First-principles data

rev-vdW-DF2 run on tetragonal InAl2N2As (space group No. 119), in the GaAl2N2As lattice finished: density of states within about 0.2 eV of the Fermi energy = 0.156 states/eV per atom
MEAM (force field) run on 15R-SiC (space group R3m), -0.5% biaxial strain in the (0001) plane finished: E_strained − E_unstrained = 0.970 meV atom⁻¹, mean biaxial stress (tension positive) = -3.012 GPa
PBE run on α-Ta5Si3, +1% biaxial strain parallel to (110) finished: density of states within about 0.4 eV of the Fermi energy = 0.371 states/eV per atom
r²SCAN run on monoclinic Ta5WN3 (space group No. 8), -1% biaxial strain parallel to (100) finished: density of states within about 0.2 eV of the Fermi energy = 0.409 states/eV per atom, E_strained − E_unstrained = 4.609 meV atom⁻¹, mean biaxial stress (tension positive) = -5.727 GPa
PBE run on tetragonal SrRu2As2 (space group No. 139) finished: density of states within about 0.2 eV of the Fermi energy = 0.363 states/eV per atom, Drude ħω_p (rms average over x, y and z) = 3.259 eV, unscreened plasma energy in the basal plane = 3.227 eV, intraband plasma frequency ωp (E ∥ c) = 3.323 eV, product of resistivity and electron mean free path, averaged over directions = 23.55 10⁻¹⁶ Ω m², basal-plane resistivity scaling figure of merit (ρ0λ) = 24.42 10⁻¹⁶ Ω m²
LDA run on trigonal ordered Sn0.25Si0.25Ge0.5 (space group No. 156) finished: ΔEf = 0.10 eV atom⁻¹
PBE run on rhombohedral ordered Ta0.25Nb0.75Co2 (space group No. 160) finished: unit-cell edge length a = 4.752 Å, cell length c = 23.27 Å, crystal density = 10.19 g/cm3, mean NN distance = 2.499 Å, minimum first-shell coordination distance d_min of Co = 2.363 Å, longest Co–neighbour distance in the first coordination sphere = 2.389 Å
PBE+U run on orthorhombic CsRbFeO2 (space group No. 19) finished: maximum local spin moment = 3.650 μB
PBEsol run on orthorhombic Nb3CrN4 (space group No. 44), (010) in-plane biaxial strain of -1.5%, no out-of-plane cell relaxation finished: mean NN distance = 2.117 Å, minimum first-shell coordination distance d_min of Nb = 2.122 Å, longest Nb–neighbour distance in the first coordination sphere = 2.230 Å
BLYP run on hexagonal VB2, -2% biaxial strain parallel to (0001) (remark: without LO-TO splitting) finished: highest optical phonon frequency at Γ = 956 cm-1
PBEsol run on cubic TiGe2TaO6 (space group No. 225), at 8 gigapascals finished: density of states within about 0.2 eV of the Fermi energy = 0.412 states/eV per atom
PBE+D3(BJ) run on Hf2ZrSnS8 (space group P2/m), +2.4% biaxial strain in the (001) plane finished: mean atomic volume = 22.7 Å³/atom
LAK run on rhombohedral ordered Si0.5Sn0.5 (space group No. 160), under uniaxial strain of -1.5% in the [11-20] direction finished: density of states within about 0.2 eV of the Fermi energy = 0.064 states/eV per atom, E_strained − E_unstrained = 1.979 meV atom⁻¹, stress along the uniaxial loading direction (positive for tension) = -1.499 GPa
PBE+D3(BJ) run on monoclinic CuBiBr2I2 (space group No. 10), at 6 gigapascals finished: mean atomic volume = 26.8 Å³/atom
PBE run on L12 HfAl3 finished: density of states within about 0.2 eV of the Fermi energy = 0.458 states/eV per atom
CHGNet 0.3.0+D3(BJ) (machine-learned potential) run on CdTe finished: mean atomic volume = 34.7 Å³/atom; vs observed: volume 34.01 Å³/atom (diffraction)
GFN1-xTB (tight binding) run on Sn9Si (space group R3m) finished: mean atomic volume = 32.9 Å³/atom
PET-OMAD-S (machine-learned potential) run on monoclinic LaAgW2O8 (space group No. 12), -2% biaxial strain parallel to (001) finished: mean atomic volume = 13.8 Å³/atom
PBE run on TiRuCN (space group R3m) finished: ΔEf = -0.41 eV atom⁻¹
r2SCAN+D3(BJ) run on trigonal ordered PtS0.75Se1.25 (space group No. 156), P3m1 atomic arrangement with 12% mixed pairs finished: ΔEf = -0.46 eV atom⁻¹
PBEsol run on monoclinic ordered Hf0.5Ti0.5O2 (space group No. 4), under uniaxial strain of +3% in the [001] direction finished: mean atomic volume = 10.6 Å³/atom
vdW-DF-C09 run on tetragonal Ni3Ag4 (space group No. 139) finished: magnetic moment = 0.14 μB/atom
PBEsol run on tetragonal NbAs (space group No. 109) finished: incompressibility = 178 GPa; vs observed: bulk modulus 179.6 GPa (tetragonal, powder, 300 K, high-pressure XRD)
PBEsol run on alpha-Sn (space group No. 227), +0.75% biaxial strain parallel to (001) finished: mean atomic volume = 35.2 Å³/atom; vs observed: unstrained Sn (Fd-3m): volume 34.19 Å³/atom (diffraction)